Crystal, Space group, Case, Theory, Result, expt.
inverse perovskite Sr3GeO, Pnma, uniaxial strain ε = -1.2% along [010], PET-OMat-S+D3(BJ) (machine-learned potential), atomic volume 25.3 Å^3/atom, unstrained Sr3GeO (Pnma): volume = 25.73 Å³/atom (diffraction)
Ca3 Ga1 Zn2, P-3m1, +1% biaxial (10-10) strain at constant perpendicular cell length, r2SCAN, "DOS within ~0.4 eV of EF 0.539 states/eV per atom; energy difference ΔE with respect to the unstrained lattice 1.108 meV/atom; average in-plane normal stress (+ tensile, − compressive) 0.914 GPa", -